Calculated properties

We ran r2SCAN meta-GGA on trigonal BaYPd2P2 (No. 164) and found that its Ba 5p electron count per atom (filled states) is 6.0, its occupied Ba 5p band centre relative to EF is -13.46 eV, its Y 4d electron count per atom (filled states) is 1.9, its Pd 4d electron count per atom (filled states) is 9.3, its occupied Pd 4d band centre relative to EF is -3.26 eV and its P 3p electron count per atom (filled states) is 4.1.
We ran r2SCAN meta-GGA on tetragonal La4Rh2Pd (No. 122) and found that its DOS at the Fermi level is 0.21 per eV per atom.
We ran r2SCAN meta-GGA on Ca2YPd2 (P4/mbm) and found that its ΔEf is -0.61 eV/atom.
When monoclinic Na3Cr2MoO6 (No. 12) is calculated with r²SCAN+U shifted to the HSE06 gap, the refractive index n for 589 nm light polarised normal to (001) is 1.94, the refractive index along the b axis at 589 nm is 2.14 and the refractive index n along [100] at λ = 589 nm is 2.14.
When Rb2Ag2PuS4 (C2/m) is calculated with r²SCAN+rVV10, the b-axis hole effective mass is 0.86 mₑ and the effective hole mass parallel to a is 3.5 mₑ.
When monoclinic Au7Sn3 (No. 12) is calculated with r2SCAN meta-GGA, the mean atomic volume is 20.4 Å3/atom.
When monoclinic K2H2P2O6·2H2O (No. 14) is calculated with r2SCAN meta-GGA, the mean atomic volume is 11.7 Å3/atom. Experiment gives K2H2P2O6·2H2O (P21/c) a volume of 11.71 Å³/atom (100 K, diffraction).
We ran r2SCAN meta-GGA on LaY3Al8 (R3m) and found that its Al 3p electron count per atom (filled states) is 2.2 and its occupied Al 3p band centre relative to EF is -3.02 eV.
When rhombohedral KTiS2 (No. 160) is calculated with r2SCAN meta-GGA, the average Bader volume of K is 19.8 Å^3, the average Bader volume of Ti is 9.9 Å^3 and the average Bader volume of S is 27.2 Å^3.
We ran r²SCAN+rVV10 on monoclinic Rb2UO2Se2 (No. 12) and found that its Rb 4p electron count per atom (filled states) is 6.0, its band center ε_4p − E_VBM of occupied Rb states is -9.80 eV, its U 6d electron count per atom (filled states) is 2.3, its band center ε_6d − E_VBM of occupied U states is -3.72 eV, its U 5f electron count per atom (filled states) is 2.7 and its band center ε_5f − E_VBM of occupied U states is -2.24 eV.
When orthorhombic Ni3Cu2Ga (No. 65) is calculated with r2SCAN meta-GGA, the calculated band gap Eg is 0.00 eV.
When monoclinic ClF (No. 14) is calculated with r²SCAN+rVV10, the first-neighbor distance r(Cl–F) is 1.66 Å.
We ran r2SCAN meta-GGA on Ba2Au17 (R-3m) and found that its mean net atomic charge of Ba from Bader analysis is 1.42 e and its mean net atomic charge of Au from Bader analysis is -0.17 e.
We ran r2SCAN meta-GGA on tetragonal Ti5Fe4In (No. 123) and found that its imaginary part of the interband dielectric function at 3 eV is 18 and its imaginary part of the interband dielectric function at 5 eV is 10.
When orthorhombic ThBrF3 (No. 62) is calculated with r2SCAN meta-GGA, the splitting of the top two valence bands is 0.00 eV.
We ran HSE06 hybrid DFT on monoclinic Np2O5 (No. 15) and found that its calculated band gap Eg is 3.13 eV.